First-principles data

Formula  Symmetry  Case  expt.  Functional  Remark  Result
Au4Al5Ga3  P-43m  neutral Ga-on-Au antisite, 24-atom cell  -  r2SCAN+D3(BJ)-ATM  -  density of states within about 0.4 eV of the Fermi energy 0.273 states/eV per atom
ordered AlP0.25As0.75  Pmm2  -  -  PBE+D3(BJ)  -  calculated largest E_g near the Fermi energy 1.311 eV; calculated gap between the highest occupied and lowest unoccupied levels 1.311 eV
Ni2PI(010) surface  Cm  3.7 Å thick film  -  DFT-LDA  -  work function φ 4.9 eV
wurtzite CuH(10-10) surface  -  4.9 Å thick film  -  GGA-PBE  -  calculated minimum direct band gap 1.712 eV
gamma-Si3N4  -  -  band gap 5.05 eV  GGA-PBE  -  calculated bandgap 3.3 eV
rock-salt YN  Fm-3m  neutral lithium interstitial, 32-atom host supercell, Y-rich regime  -  LAK  doubtful: it includes the strain energy of another functional's geometry  formation enthalpy 2.6 eV
InGaNAs  P3m1  -  -  SevenNet-0 (machine-learned potential)  -  ΔE_f 0.2 eV per atom
ordered Mg0.6Cd0.4O(010) surface  Immm  8.9 Å thick film  -  GGA-PBE  -  electron affinity χ 3.4 eV
CrFe2  -  (10-10) film, about 10 Å thick ({211} on the underlying cubic axes), with Ru for the outermost Fe  -  GGA-PBEsol  doubtful  work function φ 4.8 eV
YSc2InN4  I-4m2  (100) surface, 4.6 Å film  -  GGA-PBEsol  -  average nearest-neighbor distance 2.170 Å; distance between the top and bottom atomic planes of the slab 2.677 Å; separation of the closest pair of atoms 2.089 Å
Mo3WS8  -  sheet  -  optB86b-vdW  -  IP 6.1 eV
BaIn4Si3  P4/mmm  neutral missing indium atom, cell size N_atoms = 32  -  GGA-PBE  -  average outward relaxation of the first-neighbor shell around the defect 0.059 Å; largest displacement of a host atom 0.155 Å